Computed values

Crystal	Symmetry	Case	Functional	Remark	Result	observed
Zr2Hf2CN3	R-3m	-	PBEsol	-	density of states within about 0.2 eV of the Fermi energy 0.289 states/eV per atom	-
CSi3	R3m	(0001)-plane biaxial strain: +2.4%, cell clamped out of plane	PBE	-	⟨dNN⟩ 2.058 Å; distance from silicon to the closest atom in its first coordination shell 1.937 Å; maximum first-shell bond length around silicon 2.377 Å	-
YCoFeO4	P-1	-	PBE+U	-	net magnetization 0.00 Bohr magnetons per atom	-
ReMo2WS8	P-6m2	(0001)-plane biaxial strain: +2.4%, cell clamped out of plane	GFN1-xTB (tight binding)	doubtful: it relaxed to a cell whose proportions differ from the given one's by over 8%	density of states within about 0.4 eV of the Fermi energy 0.202 states/eV per atom; strain energy per atom 12.44 meV/atom; average in-plane stress (tensile positive) 4.573 GPa	-
ScLuMg6	P-6m2	[11-20], [0001] shear strain component = +1.8%	PBEsol	-	density of states within about 0.2 eV of the Fermi energy 0.869 states/eV per atom; strain energy per atom 0.406 meV/atom; shearing stress 0.337 GPa	-
InTi	Pm-3m	-	MACE-MPA-0 (machine-learned potential)	-	E_f -0.02 eV/atom	-
SiWO4	Cmmm	-	PBE	-	density of states within about 0.2 eV of the Fermi energy 0.230 states/eV per atom	-
InBiS2Te	Imm2	2 GPa	PBE	-	unit cell dimension a 7.098 Å; cell length b 7.211 Å; c lattice constant 11.97 Å; density 5.589 g/cm^3; ⟨dNN⟩ 2.623 Å; distance from sulfur to the closest atom in its first coordination shell 2.513 Å	-
TaTiSi4	F222	+2% equibiaxial strain in (010)	PBEsol	-	calculated band gap 0.00 eV	-
Ta3SbO10	Pmm2	-	PBE	-	direction-averaged hole mass mh (harmonic mean) 1.958 mₑ	-
Zn3Mg2O5	Cm	-	SCAN	doubtful	direction-averaged hole mass mh (harmonic mean) 0.832 mₑ	-
Ni6PtFe	Pmm2	-0.5% equibiaxial strain in (001)	PBEsol	-	density of states within about 0.2 eV of the Fermi energy 1.304 states/eV per atom; spin polarisation of the electronic states near the Fermi level -72.45 %; largest on-site spin moment 2.977 μ_B	-
Ga2S2Se	P-3m1	lattice parameters set to Sc2S2Se values	PBE+D3(BJ)	doubtful	⟨dNN⟩ 2.391 Å	-
Si3Sb4	Fd-3m	-	LAK	-	calculated band gap 0.00 eV	-
MnBaSb2	I4/mmm	uniaxial strain ε = -0.75% along [110]	SevenNet-0 (machine-learned potential)	-	volume 31.0 A^3/atom	unstrained MnBaSb2 (I4/mmm): volume = 31.22 Å³/atom (diffraction)
magnesium metasilicate	C2/m	uniaxial strain ε = +2.25% along [010]	r²SCAN+D3(BJ)-ATM	-	me* 0.45 mₑ	-
Zn2SeTe	R3m	+1.2% equibiaxial strain in (0001)	PBEsol	doubtful	lattice strain Δd/d0 of the (0001) planes -0.780 %	-
AlInSe3	C2/m	-	HSE06@PBE	-	calculated band gap 0.85 eV	-
Ga7BAs8	Pm	-	PBEsol	without LO-TO splitting	highest optical phonon frequency at Γ 562 cm^-1	-
MoFe	Cmme	-	r2SCAN	-	net magnetization 1.26 Bohr magnetons per atom	-
HfTiO4	I-4m2	+2.4% biaxial strain in the (001) plane	r2SCAN	-	direction-averaged hole mass mh (harmonic mean) 2.148 mₑ	-
NiPt8Fe7	Cmmm	16 GPa	PBEsol	-	density of states within about 0.4 eV of the Fermi energy 0.899 states/eV per atom; spin polarisation of the electronic states near the Fermi level -21.56 %; largest on-site spin moment 2.788 μ_B	-
Zr2PbBaO6	Amm2	3 GPa	PBE	-	me* 0.62 mₑ	-
gallium phosphide	P-6m2	1.5 GPa	GFN1-xTB (tight binding)	-	volume 27.1 A^3/atom	GaP (F-43m) at ambient pressure: volume = 20.24 Å³/atom (diffraction)